Within PW91, the (10-11) face of CaZn₂As₂ in #164 (6.4 Å thick film) is found to have a calculated smallest direct gap of 1.157 eV.
TiO2-II in Pbcn was studied in DFT (r2SCAN), where its calculated smallest direct gap equals 3.082 eV. As measured, TiO2 (anatase, I41/amd) has a smallest direct gap of 3.5 eV.
The (0001) face of α-quartz GeO₂ (5.7 Å thick film) was studied in HSE06@PBE, where its calculated smallest direct gap equals 3.918 eV. Experiment gives bulk GeO2 (hexagonal, quartz type, P3121) a band gap of 6.6 eV.
Within HSEsol, the (0001) face of 4H-Ge in #194 (20.0 Å thick hydrogen-passivated film) is found to have a calculated smallest direct gap of 0.581 eV.
Within HSE06@PBE, the (010) surface of In2Ga2AlP5 in Cm (4.0 Å film) is found to have a calculated smallest direct gap of 2.787 eV.
A sheet of W₂S₃Se in #8 (2L) was studied in HSE06@PBE, where its calculated smallest direct gap equals 1.878 eV.
The (010) surface of GaAl2As2P in Cm (8.0 Å film) was studied in HSE06@PBE, where its calculated smallest direct gap equals 2.138 eV.
The (100) face of rutile-type MgH₂ (20.1 Å thick film) was studied in hybrid DFT (HSE06), where its calculated smallest direct gap equals 4.691 eV.
W₂SSe₃ in #31 was studied in r²SCAN+D3(BJ), where its calculated smallest direct gap equals 1.429 eV.
InGa₂P₃ in #44 was studied in HSE06@PBE, where its calculated smallest direct gap equals 2.105 eV.
A sheet of beta-GaSe in P63/mmc (4 layers) was studied in GLLB-SC, where its calculated smallest direct gap equals 2.001 eV. When bulk GaSe (P63/mmc) is measured, the smallest direct gap is 1.97 eV (powder, diffuse reflectance).
The (110) face of Ge₂N₂O in #44 (8.8 Å thick film) was studied in DFT (PBE), where its calculated smallest direct gap equals 1.874 eV.
The (11-20) face of Ga₅PAs₂Sb₂ in #160 (8.2 Å thick film) was studied in PW91, where its calculated smallest direct gap equals 1.079 eV.
A (100) film of Ga₄AlP₅ (parent-cubic {310} orientation, with a thickness of about 9 Å) was studied in DFT (PBE), where its calculated smallest direct gap equals 1.342 eV.
The (11-20) surface of NaNCO in R3m (3.5 Å film) was studied in LAK, where its calculated smallest direct gap equals 5.552 eV.
FeSeS in #31 was studied in DFT (PBE), where its calculated smallest direct gap equals 1.098 eV.
Within HSE06@PBE, the (110) face of B1 CsI (16.7 Å thick film) is found to have a calculated smallest direct gap of 4.330 eV. When CsI (Pm-3m) is measured, the band gap is 6.14 eV (at 9 K, by three-photon spectroscopy, on a single crystal).
A sheet of SnPbO₂ in #129 (3L) was studied in rev-vdW-DF2, where its calculated smallest direct gap equals 1.625 eV.
The (110) face of tetragonal AgGaS₂ (8.2 Å thick film) was studied in rSCAN, where its calculated smallest direct gap equals 1.985 eV. As measured, bulk AgGaS2 (I-42d) has a band gap of 2.65 eV.
Within RPBE+D3, the (100) face of PbCaO₂ in #51 (7.4 Å thick film) is found to have a calculated smallest direct gap of 1.488 eV.
The (110) face of SnPtSe₄ in #74 (10.9 Å thick film) was studied in DFT (r2SCAN), where its calculated smallest direct gap equals 0.550 eV.
Within DFT (LDA), the (110) surface of ZrGeTe4 in Cmc21 (7.7 Å film) is found to have a calculated smallest direct gap of 0.402 eV.
The (010) surface of MgCdZnO3 in Cm (10.0 Å film) was studied in HSE06@PBE, where its calculated smallest direct gap equals 2.884 eV.
Within HSE06@PBE, In3Ga3Se4Te2 in Cm is found to have a calculated smallest direct gap of 0.966 eV.
3R-InSe was studied in hybrid DFT (HSE06), where its calculated smallest direct gap equals 1.016 eV. Experimentally, it has a smallest direct gap of 1.35 eV (rhombohedral).
Within rev-vdW-DF2, a sheet of molybdite (MoO₃) (1-layer) is found to have a calculated smallest direct gap of 2.542 eV. In the lab, MoO3 (orthorhombic alpha-MoO3, Pnma) shows a smallest direct gap of 3.2 eV (nanostructure, diffuse reflectance spectroscopy).
Within PBE0@PBE, the (11-20) face of LaYO₃ in #156 (3.8 Å thick film) is found to have a calculated smallest direct gap of 5.304 eV.
The (001) face of NaLuO₂ in #141 (10.1 Å thick film) was studied in vdW-DF-C09, where its calculated smallest direct gap equals 3.114 eV.
Within MS2, a (001) film of MgZnO2 (about 11 Å thick) is found to have a calculated smallest direct gap of 3.036 eV.
The (0001) face of h-BN-type MgO (8.5 Å thick film) was studied in DFT (r2SCAN), where its calculated smallest direct gap equals 4.068 eV. Experimentally, bulk MgO (Fm-3m) has a band gap of 7.7 eV (direct, optical).
A sheet of Ga₂SeS in #8 (1-layer) was studied in PBE0@PBE, where its calculated smallest direct gap equals 3.865 eV.
The (110) face of CaCl₂ in #225 (9.4 Å thick film) was studied in DFT (PBE), where its calculated smallest direct gap equals 4.561 eV. Experiment gives bulk CaCl2 (Pnnm) a band gap of 10.5 eV (single crystal, XPS and quantum yield).